First-principles data

GGA-PBEsol run on K₆OPo₂ in P3̄m1 finished: calculated VBM–CBM gap = 1.2 eV
MACE-MPA-0 (machine-learned potential) run on 3C-SiC in F-43m, -0.5% biaxial strain in the (111) plane finished: average volume per atom = 10 A^3/atom; vs experimental value: unstrained SiC (F-43m): volume = 10.35 Å³/atom (diffraction)
HSE run on thorium oxyfluoride (ThOF₂) in Pmmn finished: average volume per atom = 13 A^3/atom
r2SCAN-L run on CaCu2In in Fm-3m finished: ΔEf = -0.1 eV atom⁻¹
HSE run on TiMoNiAl in F-43m finished: c44 = 50.92 GPa, ν (Hill average) = 0.354, polycrystalline longitudinal sound velocity = 5.996 km/s, speed of sound (shear waves, polycrystal) = 2.849 km/s, θD from the mean sound velocity = 396.9 K
PET-OMat-S (machine-learned potential) run on BeCu₂Cl₄ in I4̄2m, at a pressure of 4 GPa finished: lowest zone-center optical phonon frequency (negative if imaginary) = 54.78 cm-1
rev-vdW-DF2 run on L21 Co₂MnGa (remark: without LO-TO splitting) finished: top zone-centre optical mode = 262 cm-1; vs experimental value: Co2MnGa (Fm-3m): highest zone-centre phonon = 260 cm⁻¹ (film, room-temperature infrared reflectance and transmittance)
GGA-PBEsol run on Sc₈Zr₂ZnHg in I4/mmm, uniaxial strain ∥ [110]: +2% (remark: without LO-TO splitting) finished: top zone-centre optical mode = 222 cm-1
GGA-PBEsol run on RbLiSeO₄ in F4̄3m finished: GH = 8.43 GPa, Young's modulus (Voigt–Reuss–Hill average) = 23.49 GPa, c11 = 39.44 GPa, c12 = 35.05 GPa, c44 = 18.86 GPa
GGA-PBEsol run on Ba₄H₄At₃I in I4mm (remark: without LO-TO splitting) finished: top zone-centre optical mode = 812 cm-1
GGA-PBEsol run on ordered BeSe₀.₅S₀.₅ in Cmmm finished: ΔEf = -0.9 eV atom⁻¹
LDA+U run on Lu3As2Bi in P-3m1 finished: DOS within ~0.2 eV of EF = 0.257 states/eV per atom
r²SCAN run on TiNiB in Cmcm finished: room-temperature resistivity = 17 μΩ-cm
TM run on B₄PAsSb₂ in I4̄2m, (001)-plane biaxial strain: +1.5% finished: strain energy Es = 5.305 meV atom⁻¹, average in-plane stress (tensile positive) = 3.763 GPa
GGA-PBEsol run on Ti₂Ge₅C₇ in R3m, (0001)-plane biaxial strain: -2.4% finished: strain energy Es = 19.14 meV atom⁻¹, average in-plane stress (tensile positive) = -10.89 GPa
r²SCAN run on CaZn2H3O3F3 in Cm finished: calculated VBM–CBM gap = 4.2 eV